Relaxed structures from a DFT study of interstitial Fe in BAs (F-43m)

They can include metastable forms, forms that only their symmetry keeps from distorting, and reference structures, such as a clean host or a free molecule. Many lattices were held, and may come from another functional.

A supercell with the defect (32 As, 32 B and 1 Fe atoms, charge +1, net moment 3 μB), relaxed in r2SCAN:
65
Lattice="0 9.573 0 -9.573 0 0 0 0 9.573" pbc="T T T"
B -2.414 2.409 0.013
B -7.121 2.452 0.011
B -4.784 4.789 0
B -0.016 4.807 0.013
B -7.164 7.159 0.013
B -2.395 7.178 0
B -0.058 9.515 0.009
B -4.766 9.557 0.013
As -3.59 1.197 1.208
As -5.964 3.609 1.23
As -1.2 3.593 1.194
As -8.376 5.983 1.208
As -3.59 5.983 1.2
As -5.98 8.373 1.194
As -1.215 8.358 1.23
As -8.376 1.197 1.263
B -2.403 0.003 2.402
B -4.777 2.391 2.402
B -0.013 2.406 2.4
B -7.182 4.796 2.402
B -2.394 4.787 2.393
B -9.57 7.17 2.402
B -4.786 7.18 2.393
B -7.167 9.56 2.4
As -5.972 1.197 3.587
As -1.208 1.196 3.587
As -8.376 3.601 3.587
As -3.583 3.592 3.594
As -5.981 5.99 3.594
As -1.199 5.977 3.594
As -8.377 8.366 3.587
As -3.596 8.374 3.594
B -4.791 0.001 4.786
B -7.16 2.413 4.759
B -2.389 2.393 4.786
B -4.783 4.79 4.783
B 0.001 4.782 4.786
B -7.18 7.184 4.786
B -2.397 7.176 4.783
B -0.02 9.553 4.759
As -8.377 1.196 5.875
As -3.59 1.197 5.968
As -5.978 3.595 5.975
As -1.202 3.595 5.985
As -8.376 5.983 5.968
As -3.59 5.983 5.983
As -5.978 8.371 5.985
As -1.203 8.37 5.975
B -4.763 2.413 7.158
B -0.005 2.397 7.151
B -7.16 4.81 7.158
B -2.397 4.79 7.183
B -4.783 7.176 7.183
B -0.02 7.156 7.157
B -7.176 9.568 7.151
B -2.417 9.553 7.157
Fe -8.376 1.197 8.405
As -5.887 1.218 8.388
As -1.294 1.175 8.387
As -3.59 3.602 8.376
As -8.355 3.686 8.388
As -5.971 5.983 8.376
As -1.209 5.983 8.376
As -8.398 8.279 8.387
As -3.59 8.364 8.376

A supercell with the defect (108 As, 108 B and 1 Fe atoms, charge +1, net moment 3 μB), relaxed in r2SCAN:
217
Lattice="0 14.3596 0 -14.3596 0 0 0 0 14.3596" pbc="T T T"
B -4.79 -0.001 0
B -7.177 2.394 0
B -2.422 2.411 0.018
B -4.792 4.793 0.001
B -0.017 4.805 0.017
B -11.965 7.182 0
B -7.175 7.184 -0.001
B -2.398 7.184 0.002
B -9.567 9.567 0.001
B -4.786 9.573 0
B -0.001 9.57 0
B -11.948 11.937 0.018
B -7.176 11.962 0.002
B -9.555 14.343 0.017
B -11.913 2.447 0.06
As -8.366 1.197 1.206
As -3.602 1.196 1.206
As -10.734 3.625 1.23
As -5.984 3.592 1.199
As -1.204 3.593 1.201
As -13.162 5.994 1.206
As -8.368 5.991 1.2
As -3.593 5.985 1.198
As -10.768 8.376 1.199
As -5.982 8.378 1.198
As -1.199 8.377 1.199
As -13.164 10.757 1.206
As -8.374 10.767 1.198
As -3.591 10.768 1.198
As -10.767 13.156 1.201
As -5.983 13.16 1.199
As -1.203 13.157 1.209
As -13.139 1.22 1.283
B -2.398 0.004 2.398
B -9.561 2.391 2.405
B -4.793 2.395 2.399
B -0.017 2.411 2.414
B -11.969 4.799 2.405
B -7.178 4.789 2.395
B -2.398 4.79 2.397
B -9.571 7.182 2.395
B -4.786 7.182 2.394
B -0.003 7.184 2.398
B -11.965 9.567 2.399
B -7.178 9.573 2.394
B -2.394 9.574 2.394
B -14.356 11.962 2.398
B -9.57 11.962 2.397
B -4.786 11.966 2.394
B -11.949 14.343 2.414
B -7.175 14.357 2.398
As -10.76 1.197 3.601
As -5.984 1.197 3.595
As -1.204 1.196 3.6
As -13.162 3.599 3.601
As -8.368 3.594 3.598
As -3.593 3.591 3.593
As -10.766 5.992 3.598
As -5.982 5.985 3.592
As -1.199 5.985 3.592
As -13.163 8.376 3.595
As -8.374 8.378 3.592
As -3.591 8.377 3.591
As -10.769 10.767 3.593
As -5.983 10.769 3.591
As -1.198 10.767 3.593
As -13.163 13.155 3.6
As -8.375 13.161 3.592
As -3.593 13.161 3.593
B -4.789 0 4.786
B 0 0 4.788
B -11.965 2.394 4.789
B -7.175 2.393 4.791
B -2.398 2.396 4.791
B -9.571 4.789 4.788
B -4.787 4.788 4.788
B -0.002 4.793 4.791
B -11.966 7.185 4.791
B -7.179 7.181 4.787
B -2.395 7.181 4.787
B -9.571 9.573 4.788
B -4.787 9.573 4.786
B 0 9.571 4.786
B -11.964 11.962 4.791
B -7.179 11.965 4.787
B -2.394 11.965 4.786
B -9.567 14.357 4.791
As -13.163 1.196 5.983
As -8.372 1.197 5.983
As -3.596 1.196 5.981
As -10.767 3.592 5.983
As -5.981 3.592 5.986
As -1.199 3.592 5.984
As -13.163 5.988 5.983
As -8.374 5.985 5.985
As -3.591 5.984 5.984
As -10.768 8.379 5.986
As -5.983 8.377 5.983
As -1.198 8.376 5.982
As -13.163 10.764 5.981
As -8.375 10.769 5.984
As -3.592 10.768 5.982
As -10.768 13.161 5.984
As -5.984 13.161 5.982
As -1.199 13.16 5.982
B -11.966 -0.001 7.176
B -7.179 0 7.177
B -9.567 2.395 7.173
B -4.786 2.393 7.18
B -0.001 2.394 7.176
B -11.964 4.793 7.173
B -7.178 4.789 7.179
B -2.393 4.788 7.18
B -9.571 7.182 7.179
B -4.787 7.18 7.179
B 0 7.181 7.177
B -11.966 9.574 7.18
B -7.18 9.573 7.179
B -2.396 9.571 7.177
B -9.572 11.966 7.18
B -4.789 11.964 7.177
B -0.002 11.958 7.171
B -2.402 14.358 7.171
As -10.76 1.197 8.364
As -5.985 1.196 8.371
As -1.209 1.195 8.363
As -13.163 3.599 8.364
As -8.374 3.591 8.374
As -3.59 3.592 8.377
As -10.769 5.986 8.374
As -5.983 5.984 8.376
As -1.198 5.987 8.373
As -13.163 8.374 8.371
As -8.375 8.377 8.376
As -3.592 8.376 8.375
As -10.768 10.77 8.377
As -5.984 10.768 8.375
As -1.199 10.764 8.371
As -13.165 13.151 8.362
As -8.373 13.162 8.373
As -3.595 13.16 8.371
B -11.948 2.412 9.544
B -0.026 14.333 9.537
B -9.567 0.005 9.567
B -7.175 2.396 9.568
B -2.394 2.39 9.571
B -14.355 4.793 9.567
B -9.569 4.79 9.568
B -4.786 4.788 9.572
B -11.963 7.184 9.568
B -7.179 7.181 9.571
B -2.394 7.18 9.571
B -9.572 9.574 9.572
B -4.789 9.571 9.57
B -0.002 9.565 9.564
B -11.969 11.965 9.571
B -7.18 11.965 9.571
B -2.401 11.959 9.565
B -4.795 14.358 9.564
As -13.171 1.189 10.659
As -8.367 1.197 10.762
As -3.604 1.195 10.757
As -10.766 3.593 10.762
As -5.982 3.592 10.767
As -1.202 3.607 10.764
As -13.163 5.993 10.762
As -8.374 5.985 10.767
As -3.593 5.986 10.769
As -10.768 8.377 10.767
As -5.984 8.376 10.768
As -1.199 8.375 10.767
As -13.165 10.755 10.757
As -8.373 10.767 10.769
As -3.595 10.765 10.767
As -10.753 13.158 10.764
As -5.985 13.16 10.767
As -1.207 13.152 10.759
B -9.554 2.411 11.949
B -0.037 2.381 11.931
B -11.949 4.805 11.949
B -0.026 11.931 11.94
B -11.978 14.323 11.931
B -2.428 14.334 11.94
B -7.178 0 11.966
B -4.789 2.394 11.965
B -7.175 4.793 11.963
B -2.398 4.793 11.97
B -9.567 7.185 11.963
B -4.788 7.181 11.965
B 0 7.182 11.966
B -11.966 9.57 11.965
B -7.179 9.571 11.965
B -2.401 9.565 11.964
B -9.567 11.961 11.97
B -4.794 11.958 11.964
Fe -13.151 1.209 13.177
As -10.688 1.219 13.186
As -5.984 1.196 13.163
As -1.309 1.192 13.154
As -8.365 3.599 13.164
As -3.602 3.599 13.163
As -13.141 3.672 13.186
As -10.76 5.994 13.164
As -5.984 5.988 13.163
As -1.204 5.992 13.163
As -13.163 8.376 13.163
As -8.372 8.376 13.163
As -3.595 8.374 13.163
As -10.76 10.758 13.163
As -5.985 10.764 13.163
As -1.209 10.756 13.161
As -13.168 13.05 13.154
As -8.367 13.156 13.163
As -3.604 13.151 13.161
B -0.032 14.328 14.346
B -9.56 4.799 14.357
B -2.396 11.964 14.356

A supercell with the defect (32 As, 32 B and 1 Fe atoms, charge +1, net moment 3 μB), relaxed in HSE06 with r2SCAN's correction to the forces for the k-mesh:
65
Lattice="0 9.5368 0 -9.5368 0 0 0 0 9.5368" pbc="T T T"
B -2.405 2.402 0.012
B -7.082 2.455 0.011
B -4.765 4.772 0
B -0.014 4.792 0.011
B -7.135 7.132 0.012
B -2.387 7.15 -0.001
B -4.745 9.523 0.011
B -0.071 9.467 0.02
As -3.578 1.191 1.204
As -5.941 3.596 1.231
As -1.195 3.579 1.189
As -8.346 5.959 1.204
As -3.578 5.959 1.195
As -5.958 8.342 1.189
As -1.219 8.318 1.235
As -8.349 1.188 1.255
B -2.396 0.004 2.394
B -4.756 2.385 2.393
B -0.012 2.398 2.389
B -7.152 4.782 2.393
B -2.383 4.769 2.382
B -9.533 7.141 2.394
B -4.768 7.154 2.382
B -7.139 9.525 2.388
As -5.95 1.192 3.571
As -1.204 1.191 3.573
As -8.345 3.587 3.571
As -3.571 3.577 3.58
As -5.961 5.966 3.58
As -1.196 5.952 3.582
As -8.346 8.333 3.573
As -3.585 8.341 3.582
B -7.13 2.407 4.736
B -0.019 9.518 4.738
B -4.773 0.002 4.767
B -2.38 2.386 4.766
B -9.536 4.765 4.767
B -4.763 4.774 4.763
B -7.151 7.158 4.766
B -2.387 7.15 4.764
As -8.343 1.194 5.845
As -3.578 1.191 5.945
As -8.346 5.959 5.945
As -5.955 3.582 5.952
As -1.203 3.582 5.96
As -3.578 5.959 5.961
As -5.956 8.334 5.96
As -1.199 8.339 5.953
B -4.741 2.407 7.128
B -0.004 2.399 7.119
B -7.13 4.796 7.128
B -0.02 7.128 7.129
B -7.138 9.533 7.119
B -2.409 9.517 7.128
B -2.387 4.773 7.154
B -4.764 7.15 7.154
As -3.578 3.589 8.344
As -5.948 5.959 8.344
As -1.207 5.959 8.345
As -3.578 8.33 8.345
Fe -8.349 1.188 8.364
As -5.862 1.215 8.355
As -1.295 1.165 8.361
As -8.322 3.675 8.355
As -8.372 8.242 8.361

A supercell with the defect (32 As, 32 B and 1 Fe atoms, charge +1, net moment 3 μB), relaxed in PBEsol with r2SCAN's correction to the forces for the k-mesh:
65
Lattice="0 9.5552 0 -9.5552 0 0 0 0 9.5552" pbc="T T T"
B -7.123 2.432 0.001
B -2.405 2.406 0.011
B -0.016 4.797 0.01
B -7.15 7.151 0.011
B -4.758 9.539 0.01
B -0.049 9.507 0.011
As -3.582 1.194 1.204
As -5.957 3.598 1.222
As -1.199 3.587 1.194
As -8.362 5.973 1.204
As -3.585 5.971 1.198
As -1.213 8.343 1.225
As -5.969 8.357 1.194
As -8.365 1.191 1.261
B -2.397 0.003 2.395
B -4.77 2.385 2.393
B -0.013 2.402 2.394
B -7.171 4.786 2.393
B -2.389 4.779 2.387
B -9.553 7.158 2.395
B -4.777 7.166 2.387
B -7.153 9.542 2.394
As -5.963 1.194 3.582
As -1.205 1.194 3.581
As -8.362 3.592 3.582
As -3.578 3.585 3.587
As -5.97 5.977 3.587
As -1.198 5.965 3.588
As -8.362 8.35 3.581
As -3.59 8.358 3.588
B -4.781 0.001 4.777
B -7.147 2.409 4.751
B -2.385 2.388 4.775
B -4.775 4.781 4.772
B 0 4.774 4.777
B -7.167 7.171 4.775
B -2.392 7.164 4.773
B -0.018 9.537 4.751
As -8.362 1.194 5.874
As -3.583 1.194 5.958
As -5.967 3.588 5.965
As -1.2 3.587 5.976
As -8.362 5.973 5.958
As -3.584 5.972 5.972
As -5.968 8.356 5.976
As -1.2 8.355 5.964
B -4.756 2.408 7.143
B -0.003 2.393 7.139
B -7.148 4.8 7.143
B -0.018 7.149 7.144
B -2.407 9.538 7.144
B -7.163 9.552 7.139
B -2.392 4.782 7.167
B -4.774 7.164 7.167
Fe -8.36 1.196 8.388
As -5.88 1.209 8.37
As -1.281 1.177 8.371
As -3.584 3.594 8.361
As -8.346 3.676 8.37
As -5.962 5.972 8.361
As -1.207 5.973 8.36
As -8.379 8.275 8.371
As -3.582 8.348 8.36
B -4.777 4.779 9.553
B -2.39 7.165 9.553
